{"compound": "Mg3SeTe2", "space_group": "Imm2", "method": "PET-MAD-S 1.6 (machine-learned potential)", "heat of formation [eV per atom]": -1.20}
{"compound": "Y2MnCoO6", "space_group": "P-6m2", "method": "MACE-MPA-0 (machine-learned potential)", "remark": "not the ground state", "mean atomic volume [Å³/atom]": 12.9}
{"compound": "tetragonal NbNiAl2", "space_group": "I-4m2", "system": "shear strain of +1.5% between the [110] and [001] directions", "method": "r2SCAN meta-GGA", "electronic DOS in a window of about ±0.2 eV centered on the Fermi energy [states/eV per atom]": 0.822, "mean Fermi speed [10⁵ m/s]": 3.078, "strain energy per atom [meV per atom]": 0.485, "τ [GPa]": 0.734}
{"compound": "ZrGe2SiO8", "space_group": "C2/m", "method": "SevenNet-0+D3(BJ) (machine-learned potential)", "mean atomic volume [Å³/atom]": 9.9}
{"compound": "trigonal Ce2YScO6", "space_group": "P3m1", "system": "under 6 GPa pressure", "method": "DFT (PBEsol)", "magnetic moment [μB per atom]": 0.20}
{"compound": "orthorhombic TiGeO4", "space_group": "Cmmm", "system": "under biaxial strain of +1% in the (010) plane", "method": "DFT (PBEsol)", "distance from O to its farthest first-shell neighbor [angstrom]": 1.985, "(010) out-of-plane strain [%]": -0.251}
{"compound": "Ge5Si", "space_group": "P3m1", "system": "at 1.5 GPa", "method": "DFT (PBEsol)", "ΔV/V [%]": -1.926}
{"compound": "monoclinic Ta3Nb2Ru5", "space_group": "P2/m", "method": "PET-OMat-S (machine-learned potential)", "bulk modulus B0 [GPa]": 236}
{"compound": "WMo3O12", "system": "two-dimensional (2D) nanosheet, biaxial in-plane strain ε = -1%", "method": "DFT (PBE)", "direction-averaged hole mass mh (harmonic mean) [m_0]": 1.231, "strain energy per atom [meV per atom]": 1.172, "average in-plane stress (tensile positive) [N/m]": -1.737}
{"compound": "orthorhombic HfZr2Ni3", "space_group": "Amm2", "method": "PET-OMat-S (machine-learned potential)", "bulk modulus B0 [GPa]": 141}
{"compound": "Cs2HF", "space_group": "R-3m", "system": "-1.2% uniaxial strain along [0001]", "method": "DFT-LDA", "strain energy per atom [meV per atom]": 0.247, "uniaxial stress σ (positive in tension) [GPa]": -0.246}
{"compound": "2H-WSe2", "space_group": "P63/mmc", "system": "under biaxial strain of +2.4% in the (0001) plane", "method": "vdW-DF-C09", "mean atomic volume [Å³/atom]": 21.1, "measured": "unstrained WSe2 (P63/mmc): volume = 20.15 Å³/atom (diffraction)"}
{"compound": "As2AlB3N6", "space_group": "P3m1", "system": "at 4 GPa", "method": "GFN1-xTB (tight binding)", "mean atomic volume [Å³/atom]": 9.9}
{"compound": "rhombohedral LaGaO3", "space_group": "R-3c", "system": "started as R-3c", "method": "MACE-MPA-0+D3(BJ) (machine-learned potential)", "energy difference ΔE with respect to the Pm-3m phase [meV per atom]": -53.15}
{"compound": "trigonal Mn2NCl", "space_group": "P3m1", "system": "collinear AFM, moments changing sign from one (11-20) plane to the next", "method": "HSE03", "magnetic moment [μB per atom]": 0.00}
{"compound": "orthorhombic K2OsCl3Br3", "space_group": "Fmm2", "method": "MACE-MPA-0 (machine-learned potential)", "remark": "without LO-TO splitting", "ω_max(Γ) [cm^-1]": 299}
{"compound": "cubic BaGd", "space_group": "Pm-3m", "system": "under biaxial strain of +2% in the (001) plane", "method": "r2SCAN meta-GGA", "mean Fermi speed [10⁵ m/s]": 3.957, "maximum spin magnetic moment on a single atom [μ_B]": 7.062}
{"compound": "rhombohedral ZrSn3Se8", "space_group": "R-3m", "system": "using the ZrSn3S8 cell parameters", "method": "DFT-LDA", "electronic DOS in a window of about ±0.4 eV centered on the Fermi energy [states/eV per atom]": 0.273}
{"compound": "rhombohedral YSc3Sb4", "space_group": "R-3m", "method": "PET-OMAD-S (machine-learned potential)", "stiffness matrix element C44 [GPa]": 54.66, "Poisson's ratio (Voigt–Reuss–Hill average)": 0.268, "vL (polycrystal) [km s⁻¹]": 4.459, "aggregate shear-wave velocity VS [km s⁻¹]": 2.509, "elastic Debye temperature θD [K]": 282.6}
{"compound": "monoclinic TaVO5", "space_group": "P21/m", "system": "shear strain of +6.75% between the [100] and [010] directions", "method": "DFT (PBEsol)", "strain energy per atom [meV per atom]": 9.299, "τ [GPa]": 3.520}
{"compound": "TiNbSi4", "space_group": "Amm2", "system": "-3% biaxial strain in the (001) plane", "method": "MACE-MPA-0 (machine-learned potential)", "strain energy per atom [meV per atom]": 31.09, "mean in-plane stress (negative in compression) [GPa]": -11.76}
{"compound": "tetragonal SnWO5", "space_group": "I4mm", "method": "PET-MAD-S 1.6 (machine-learned potential)", "mean atomic volume [Å³/atom]": 18.4}
{"compound": "orthorhombic Ga4N3As", "space_group": "Pmm2", "system": "shear strain of +2.25% between the [010] and [100] directions", "method": "r2SCAN meta-GGA", "electronic DOS in a window of about ±0.2 eV centered on the Fermi energy [states/eV per atom]": 0.077}
{"compound": "monoclinic Co2Ag3Cu", "space_group": "P2/m", "system": "under 4.5 GPa pressure", "method": "DFT (PBEsol)", "mean atomic volume [Å³/atom]": 13.5}